First-principles data

Formula & Space group & System & Theory & Remark & Result & experimental value \\
\hline
Sr2TiTaO6 & P4/mmm & neutral H interstitial, 30-atom cell & PBE & - & electronic density of states near the Fermi level (within about 0.4 eV) 0.251 states/eV per atom & - \\
NbW2MoSe8 & Pmm2, No. 25 & S_Se defect (next to 2 Mo and 1 W), 1 in every 16 substituted & PBE+D3(BJ) & doubtful & electronic density of states near the Fermi level (within about 0.4 eV) 0.264 states/eV per atom & - \\
AuAg2 & P-3m1, No. 164 & In_Ag defect, 25% In substitution & PBEsol+D3 & - & electronic density of states near the Fermi level (within about 0.4 eV) 0.296 states/eV per atom & - \\
WReO6 & P4/mmm, No. 123 & Cl_O defect (next to 2 W), 16.7% Cl substitution & PBEsol & - & electronic density of states near the Fermi level (within about 0.4 eV) 0.407 states/eV per atom & - \\
Mg6Zn2BN & P4/mmm, No. 123 & - & r2SCAN+rVV10 & - & electronic density of states near the Fermi level (within about 0.4 eV) 0.365 states/eV per atom & - \\
diamond-cubic Ge & Fd-3m & - & PBE & - & electronic density of states near the Fermi level (within about 0.4 eV) 0.048 states/eV per atom; shear modulus (VRH average) 44.31 GPa; Young's modulus (Voigt–Reuss–Hill average) 106.4 GPa; elastic constant C11 103.6 GPa; elastic constant C12 37.09 GPa; elastic constant C44 53.71 GPa & shear modulus = 54.8 GPa, Young's modulus = 132 GPa, C11 = 128.5 GPa, C12 = 48 GPa (cubic, single crystal, 298 K), C44 = 67 GPa (single crystal, 293 K, ultrasonic) \\
Ag & R-3m, No. 166 & - & LDA & - & electronic density of states near the Fermi level (within about 0.4 eV) 0.277 states/eV per atom & - \\
Tl & P63/mmc & - & r2SCAN & - & electronic density of states near the Fermi level (within about 0.4 eV) 0.413 states/eV per atom & - \\
alpha-ThSi2-type LaSi2 & I41/amd & - & PBE & - & electronic density of states near the Fermi level (within about 0.4 eV) 0.494 states/eV per atom & - \\
In4Te3 & R-3m, No. 166 & Cl_Te defect (site 2 of 2), 16.7% Cl substitution & r2SCAN+SOC & - & electronic density of states near the Fermi level (within about 0.4 eV) 0.339 states/eV per atom & - \\
Hf5C2N3 & C2/m, No. 12 & - & PBEsol & - & electronic density of states near the Fermi level (within about 0.4 eV) 0.228 states/eV per atom & - \\
Sb2Te3 & Immm, No. 71 & - & r2SCAN+rVV10 & - & electronic density of states near the Fermi level (within about 0.4 eV) 0.595 states/eV per atom & - \\